Simulation summary

With DFT (r2SCAN), we obtain for Zr3Fe8Sn (R3m) a bulk modulus of 145 GPa. Calculations on AgAuZn$_6$ intermetallic (P$\bar{6}$m2, No. 187) with DFT (r2SCAN) yield a bulk modulus of 110 GPa. With DFT (r2SCAN), we obtain for Cr23C6-type Fe$_{23}$B$_6$ a bulk modulus of 191 GPa. With DFT (r2SCAN), we obtain for TiCo$_2$Cu intermetallic (P4/mmm, No. 123) a bulk modulus of 188 GPa. With DFT (r2SCAN), we obtain for scandium indium carbide (Sc$_2$InC) (R$\bar{3}$m, No. 166) a bulk modulus of 89 GPa. Calculations on B1 lead sulfide with r2SCAN+rVV10 yield a bulk modulus of 61 GPa. Experimentally, it has a bulk modulus of 52.9 GPa. Calculations on SrRhAsO6 (P312) with DFT (r2SCAN) yield a bulk modulus of 113 GPa. Calculations on sodium ytterbium cadmium antimonide (Na$_2$YbCdSb$_2$) (Pmc2$_1$, No. 26) with r2SCAN+rVV10 yield a bulk modulus of 36 GPa. With DFT (r2SCAN), we obtain for Mn4Te3Se (P-6m2) a bulk modulus of 57 GPa. Calculations on K4SnSb2F14 (P-1) with DFT (r2SCAN) yield a bulk modulus of 28 GPa. With DFT (r2SCAN), we obtain for Zr2MoRh (Fm-3m) a bulk modulus of 168 GPa. With r2SCAN+rVV10, we obtain for silver bismuth telluride (AgBi$_5$Te$_8$) (F$\bar{4}$3m, No. 216) a bulk modulus of 42 GPa. With r2SCAN+rVV10, we obtain for copper zirconium selenide (Cu$_2$ZrSe$_3$) (P2$_1$/m, No. 11) a bulk modulus of 33 GPa. With DFT (r2SCAN), we obtain for ErHg$_2$ intermetallic (P6/mmm, No. 191) a bulk modulus of 77 GPa. With DFT (r2SCAN), we obtain for palladium bismuth phosphide (Pd$_6$Bi$_2$P) (Fm$\bar{3}$m, No. 225) a bulk modulus of 134 GPa. With DFT (r2SCAN), we obtain for Ag$_2$MgSiSe$_3$S (Cm, No. 8) a bulk modulus of 56 GPa. With DFT (r2SCAN), we obtain for NbPt6Zn (P4/mmm) a bulk modulus of 250 GPa. With DFT (r2SCAN), we obtain for silver magnesium tin selenide (AgMgSn$_2$Se$_4$) (P2/m, No. 10) a bulk modulus of 62 GPa. Calculations on Sr$_2$Rh$_4$InGa$_3$ intermetallic (P$\bar{4}$m2, No. 115) with DFT (r2SCAN) yield a bulk modulus of 101 GPa. Calculations on YAlTiO5 (Pbam) with DFT (r2SCAN) yield a bulk modulus of 189 GPa. With DFT (r2SCAN), we obtain for strontium palladium oxide (SrPd$_3$O$_4$) (Pm$\bar{3}$n, No. 223) a bulk modulus of 174 GPa. Calculations on MnIr$_2$Ga$_8$ intermetallic (C2/m, No. 12) with DFT (r2SCAN) yield a bulk modulus of 91 GPa. With DFT (r2SCAN), we obtain for Sr5Ga6O14 (P21/c) a bulk modulus of 97 GPa. With r2SCAN+rVV10, we obtain for vanadium oxytrifluoride (VOF$_3$) (Pc, No. 7) a bulk modulus of 22 GPa. Calculations on La$_2$YRhAl$_3$Si$_2$ (Amm2, No. 38) with DFT (r2SCAN) yield a bulk modulus of 85 GPa. Calculations on cesium rubidium titanium sulfide (CsRbTiS$_3$) (C2/m, No. 12) with r2SCAN+rVV10 yield a bulk modulus of 20 GPa. With DFT (r2SCAN), we obtain for Hf3Ti3GeSi2 (P-62m) a bulk modulus of 149 GPa. Calculations on Sc$_3$ZrCu$_2$ intermetallic (P4/mmm, No. 123) with DFT (r2SCAN) yield a bulk modulus of 83 GPa. With DFT (r2SCAN), we obtain for Ta5Nb6Au (Immm) a bulk modulus of 190 GPa. Calculations on Ag2HgI4 (I-4) with r2SCAN+rVV10 yield a bulk modulus of 20 GPa. With DFT (r2SCAN), we obtain for yttrium silver oxide (Y$_2$AgO$_4$) (I4/mmm, No. 139) a bulk modulus of 148 GPa. Calculations on Zr$_3$Rh$_2$PtZn$_3$ intermetallic (P$\bar{6}$2m, No. 189) with DFT (r2SCAN) yield a bulk modulus of 155 GPa.